Cs$_2$PbO$_3$ (No. 63) was studied in DFT-r2SCAN, where its enthalpy of formation equals -1.35 eV per atom. Within r²SCAN+D4, AgRh(CO$_3$)$_2$ (No. 148) is found to have a computed band gap E$_g$ of 2.10 eV. KLiSiF6 (P312) was studied in r²SCAN+rVV10, where its static dielectric constant κ equals 4.4. KHfTiN$_3$ (No. 107) was studied in DFT-r2SCAN, where its net spin moment equals 0.00 μB per atom. When Rh2O3 (R-3c) is measured, the band gap is 1.4 eV (I). Rh2O3 (R-3c) was studied in DD-r²SCANH with spin-orbit coupling, where its computed band gap E$_g$ equals 1.68 eV. NaIrH$_3$ (No. 221) was studied in DFT-PBEsol, where its ρ$_{calc}$ equals 8.25 g/cm³ and its N(E$_F$) equals 0.14 per eV per atom. Within r²SCAN+rVV10 with independent particles and HSE06's gap, at long wavelengths, tin(II) tungstate (No. 14) is found to have a Δn(ω→0) in the IPA of 0.062 and a long-wavelength refractive index (IPA) of 2.19. Rb2SiTe3 (P-1) was studied in r²SCAN+rVV10, where its ρ$_{calc}$ equals 4.02 g/cm³ and its cohesive energy equals 3.12 eV per atom. Ba3CaF8 (Pm-3m) was studied in DFT-r2SCAN, where its mean atomic volume equals 18.1 Å3/atom. Na$_2$MoSe$_4$ (No. 121) was studied in DFT-r2SCAN, where its m*$_{DOS}$,e equals 0.56 m₀, its effective electron mass m$_n$* in the direction of lowest mass equals 0.38 m₀, its electron effective mass in the heaviest direction equals 0.79 m₀, its CB to CB+1 separation ΔE at the CBM k-point equals 0.29 eV, its DOS effective mass m$_d$* for holes equals 1.45 m₀ and its hole effective mass in the lightest direction equals 0.86 m₀. Experimentally, Li2SO4 (P21/c) has a volume of 11.70 Å³/atom (diffraction). dilithium sulfate (No. 70) was studied in DFT-PBEsol, where its mean atomic volume equals 10.1 Å3/atom. Within r²SCAN+rVV10, AuCs3Te2 (Ibam, #72) is found to have a computed band gap E$_g$ of 1.93 eV.